DFT results

HSE predicts that Zr3O (space group R-3c) (+3% biaxial strain in the (11-20) plane, other dimensions held) has a calculated Eg of 0.0 eV.
SevenNet-l3i5 (machine-learned potential) gives Au2InSb (space group P4/mmm, no. 123) a lowest zone-centre optic mode frequency (negative when imaginary) of 14.42 cm⁻¹.
HISS predicts that thiourea (space group P21/c, no. 14) (under an applied pressure of 2 GPa) has a calculated smallest valence-to-conduction band gap at the same k-point of 6.002 eV and a directionally averaged hole effective mass (harmonic mean) of 2.126 m_e.
r2SCAN+rVV10 predicts that β-lead(II) oxide (under an applied pressure of 1 GPa) (remark: doubtful) has a directionally averaged hole effective mass (harmonic mean) of 2.062 m_e.
r²SCAN gives LaY5As6 (space group C2/m) (-2% biaxial strain in the (010) plane) a longest As bond length in the first coordination shell of 2.995 angstrom and an ε⊥ (normal to the (010) plane) of 1.247 %.
GGA-PBEsol gives manganese(II) oxide (space group Cm, no. 8) (under an applied pressure of 2 GPa) a net magnetization of 0.0 μ_B/atom.
optB88-vdW gives Cd2LaPt (space group Cmcm, no. 63) a density of states within about 0.2 eV of the Fermi energy of 0.441 states/eV per atom.
r²SCAN gives ordered In0.5Al0.5Sb0.25As0.75 (space group Cmmm, no. 65) a density of states within about 0.2 eV of the Fermi energy of 0.435 states/eV per atom.
rSCAN gives IrPtNi3Al5 (space group P4mm, no. 99) (biaxially strained by +2.4% in the (001) plane) a density of states within about 0.2 eV of the Fermi energy of 0.344 states/eV per atom.
As measured, CaAs (P-62m) has a volume of 26.39 Å³/atom (diffraction). LDA predicts that CaAs (space group P63/mmc) (started as wurtzite) has an atomic volume of 31 Å3/atom.
MACE-MPA-0 (machine-learned potential) predicts that Co4SiGe (space group Pmc21) has an atomic volume of 11 Å3/atom.
PET-MAD-S 1.6 (machine-learned potential) gives Cu2HgSiSe2Te2 (space group Ama2, no. 40) an atomic volume of 25 Å3/atom.
GGA-PBEsol predicts that ZrNi2Si3 (space group I4/mmm, no. 139) has a heat of formation of -0.8 eV atom⁻¹.
Measurements on ZrO2 (monoclinic, P21/c) find a smallest direct gap of 5.3 eV (electron energy loss spectroscopy). DD-r2SCANH gives rutile-type zirconia a calculated smallest valence-to-conduction band gap at the same k-point of 5.882 eV.
revTPSS predicts that GaAl5As4Sb2 (space group P3m1, no. 156) has an atomic volume of 25 Å3/atom.
GGA-PBEsol gives TiMnAu6 (space group C2/m, no. 12) a lowest zone-centre optic mode frequency (negative when imaginary) of 53.30 cm⁻¹.
GGA-PBEsol predicts that CrAg4 (space group P-1, no. 2) has a heat of formation of 0.2 eV atom⁻¹.
GGA-PBEsol predicts that Zn3CdSe4 (space group Cm) has a heat of formation of -0.6 eV atom⁻¹.
HSEsol gives MgTaNi2 (space group P4/mmm, no. 123) (remark: without LO-TO splitting) a highest-frequency Γ mode without LO–TO splitting of 274 cm⁻¹.
GGA-PBEsol gives Ti4CdSiC2 (space group P-6m2) a heat of formation of -0.8 eV atom⁻¹.
PET-OMat-S+D3(BJ) (machine-learned potential) predicts that Ga3Al3P4N2 (space group P3m1) (-3.6% biaxial strain in the (11-20) plane, other dimensions held) has a strain energy of 37.17 meV/atom and an average in-plane stress (σxx + σyy)/2 (tensile > 0) of -10.66 GPa.
HSE06+BSE predicts that Sr2SnF8 (space group C2/m) has an EB of the lowest-lying direct exciton of 1.805 eV, a lowest optically allowed excitonic transition energy of 5.098 eV, a strong-absorption onset (α = 10 μm⁻¹) of 5.082 eV, a R(589 nm) of 3.980 % and a refractive index at a wavelength of 589 nm of 1.498.
HSE gives SrLaZn2Si2 (space group Pmma) a density of states within about 0.4 eV of the Fermi energy of 0.411 states/eV per atom.
GGA-PBEsol gives Cr2GeN (space group P63/mmc, no. 194) a heat of formation of -0.4 eV atom⁻¹.